First-principles data

At the r2SCAN level, ZrTi2Nb2N5 (space group R3m) (-3.6% uniaxial strain along [0001]) shows a mean atomic volume of 10 Å³/atom.
When unstrained KLiTe (P4/nmm) is measured, the volume is 30.12 Å³/atom (diffraction). At the PBE level, KLiTe (space group P4/nmm) (+2% biaxial strain in the (001) plane) shows a mean atomic volume of 31 Å³/atom.
Measurements on unstrained Mg2SiO4 (Fd-3m) find a volume of 9.36 Å³/atom (diffraction). At the PBEsol level, Mg2SiO4 (space group Fd-3m) (-2.4% uniaxial strain along [110]) shows a mean atomic volume of 9 Å³/atom.
At the GFN1-xTB (tight binding) level, PdNi3Si4 (space group Pm) (remark: doubtful: it relaxed to a cell whose proportions differ from the given one's by over 8%) shows a mean atomic volume of 14 Å³/atom.